DFT results

Task: estimate the PBE+D3(BJ) result for WTeS (space group C2/m).
Answer: ΔEf -0.49 eV atom⁻¹

Task: estimate the PBE result for the (110) surface of zircon-type LuVO4 (space group I41/amd) (5.0 Å film).
Answer: calculated band gap 3.02 eV
As measured, bulk LuVO4 (I41/amd) has a band gap of 3.79 eV (normal-incidence reflectance maximum).

Q: What does PBE+D3(BJ) give for the (11-20) surface of CdSnTe3 (space group R3m) (8.8 Å film) (remark: doubtful: it includes the strain energy of another functional's geometry)?
A: The surface energy γ is 0.33 J/m2.

Task: estimate the PBEsol result for the (11-20) surface of HfMoN2 (space group P-6m2) (4.4 Å film).
Answer: calculated band gap 0.00 eV

Task: estimate the PBE+D3(BJ) result for In4CdAs4S (space group R3m) (remark: doubtful: it includes the strain energy of another functional's geometry).
Answer: ΔEf -0.26 eV atom⁻¹

Q: What does PBE give for a neutral Ge vacancy (site 2 of 2) in a sheet of GeAsSe (24-atom cell)?
A: The geometric thickness (center to center of the outermost atoms) is 3.519 Å, the mean outward displacement of first-shell atoms from the defect site is -0.586 Å and the maximum host-atom displacement Δr_max is 2.134 Å.

Q: What does PBE+D3(BJ) give for a neutral missing sulfur atom (site 2 of 4) in Hf2S2TeSe (space group P3m1) (vs. pure elements, 36 atoms/cell)?
A: The formation energy E_f is 4.35 eV.

Q: What does HSEsol give for copper gallium selenide (CuGaSe2) (space group P-4m2)?
A: The calculated band gap is 0.89 eV.
As measured, CuGaSe2 (chalcopyrite) has a band gap of 1.7 eV (approximate).

Q: What does RPBE+U give for the (001) surface of Sr2CuO3 (space group Immm) (19.0 Å film)?
A: The electron work function is 2.27 eV.

Task: estimate the PBEsol result for a neutral missing magnesium atom in Zn2MgTe3 (space group Pmm2) (24-atom supercell) (remark: doubtful: the moment doesn't fit the electron count, so bands are partly filled on this k-mesh).
Answer: cell spin magnetic moment 0.589 μ_B and maximum atom-resolved spin moment 0.089 μ_B

Q: What does HSE06@PBE give for a (110)-oriented surface of rock-salt strontia (3.6-Å-thick slab)?
A: The CBM depth below vacuum is 1.19 eV.
As measured, SrO (Fm-3m) has an electron affinity of 1 eV.

Q: What does LDA give for a (100)-oriented surface of NiPtSi2 (space group Pmn21) (7.0-Å-thick slab)?
A: The electron work function is 5.11 eV.

Task: estimate the HSE06 result for the (11-20) surface of CuGaSTe (space group R3m) (4.0 Å film).
Answer: calculated band gap 2.59 eV

Task: estimate the PBEsol result for a (100)-oriented surface of NiHfGeSi (space group Pmn21) (3.9-Å-thick slab).
Answer: electron work function 4.53 eV

Q: What does r2SCAN+rVV10 give for a neutral missing selenium atom (site 1 of 3) in arsenic selenide (As2Se3) (space group C2/m) (30-atom cell, As-rich growth conditions) (remark: doubtful: it includes the strain energy of another functional's geometry)?
A: The formation energy E_f is 1.18 eV.

Q: What does PBEsol give for BiNbTa2Na4O12 (space group I4/mmm) (remark: doubtful: it includes the strain energy of another functional's geometry)?
A: The ΔEf is -2.28 eV atom⁻¹.